Within PBEsol, MgMn$_4$SeTe$_4$ [R3m, #160] is found to have a mean atomic volume of 29.6 Å³/atom.

Within PBEsol, ScTi2Cr3 [P4/mmm] (+2.4% biaxial strain in the (001) plane) (remark: doubtful) is found to have a mean atomic volume of 15.4 Å³/atom.

Within PBEsol, Hf$_2$ZrVN$_4$ [Pmmm, #47] is found to have a mean atomic volume of 10.9 Å³/atom.

Within r²SCAN+rVV10, Sr$_4$PdAg$_3$ [R$\bar{3}$m, #166] is found to have a mean atomic volume of 27.8 Å³/atom.

Within r²SCAN, SrZrO$_3$ [Cmcm, #63] is found to have a mean atomic volume of 14.0 Å³/atom. Experimentally, SrZrO3 (Pnma) has a volume of 13.79 Å³/atom (diffraction).

PdIr2Si2 [P-3m1] was studied in LDA, where its mean atomic volume equals 14.2 Å³/atom.

RbCuF6 [R-3] was studied in HSE06, where its mean atomic volume equals 15.8 Å³/atom.

ZnSiO$_3$ [Pmma, #51] was studied in r²SCAN+rVV10, where its mean atomic volume equals 11.1 Å³/atom. Experiment gives ZnSiO3 (C2/c) a volume of 11.05 Å³/atom (diffraction).

Au$_2$N$_4$TeSe [P$\bar{1}$, #2] (67% unlike-species pairs, P$\bar{1}$ ordering) was studied in rev-vdW-DF2 (remark: doubtful: the cell isn't fully relaxed), where its mean atomic volume equals 25.4 Å³/atom.

Within SevenNet-0 (machine-learned potential), Mg3SnSi2O8 [C2/m] (+1% biaxial strain in the (100) plane) is found to have a mean atomic volume of 12.7 Å³/atom.

Within optB88-vdW, Ir$_3$Ag$_2$Cu$_2$ [I4mm, #107] is found to have a mean atomic volume of 14.7 Å³/atom.

Within r²SCAN, InCdSb [R3m, #160] is found to have a mean atomic volume of 28.3 Å³/atom.

Cr2B [I4/mcm] was studied in LDA, where its mean atomic volume equals 8.9 Å³/atom. Measurements on it find a volume of 9.67 Å³/atom (diffraction).

antifluorite Mg2Sn [Fm-3m] was studied in PET-OMat-S (machine-learned potential), where its mean atomic volume equals 26.3 Å³/atom. Experimentally, it has a volume of 25.80 Å³/atom (diffraction).

TiCoCu [I4mm, #107] (2.5 GPa) was studied in SevenNet-l3i5 (machine-learned potential), where its mean atomic volume equals 12.5 Å³/atom.

Within PBEsol, LiGa6Al [P4/mmm] (at 10 GPa) is found to have a mean atomic volume of 14.6 Å³/atom.

Within PBEsol, Ti$_2$S$_3$ [R$\bar{3}$, #148] (-1.5% axial strain in the [11$\bar{2}$0] direction) is found to have a mean atomic volume of 16.7 Å³/atom.

Within GFN1-xTB (tight binding), Pb$_6$CdSe$_7$ [I4/mmm, #139] is found to have a mean atomic volume of 26.0 Å³/atom.

Within HSE06, CsCdCoH$_6$ [P312, #149] (6 GPa) is found to have a mean atomic volume of 12.1 Å³/atom.

Nb$_3$Mo$_5$ [P4/mmm, #123] was studied in LDA+SOC, where its mean atomic volume equals 15.8 Å³/atom.

MgTe$_2$ [R$\bar{3}$m, #166] was studied in WC, where its mean atomic volume equals 32.3 Å³/atom. Experiment gives MgTe2 (Pa-3) a volume of 28.89 Å³/atom (diffraction).

Within HSE06, Mg$_2$CdZnTe$_4$ [I$\bar{4}$2m, #121] (biaxial ε$_∥$ = +2%, (001) plane) is found to have a mean atomic volume of 33.3 Å³/atom.

Within HSE06, CaIn2Te4 [I422] is found to have a mean atomic volume of 34.3 Å³/atom.

C$_6$H$_2$B$_2$Cl$_2$S$_4$ [P$\bar{1}$, #2] (2 GPa) was studied in HSE06+D3, where its mean atomic volume equals 15.4 Å³/atom.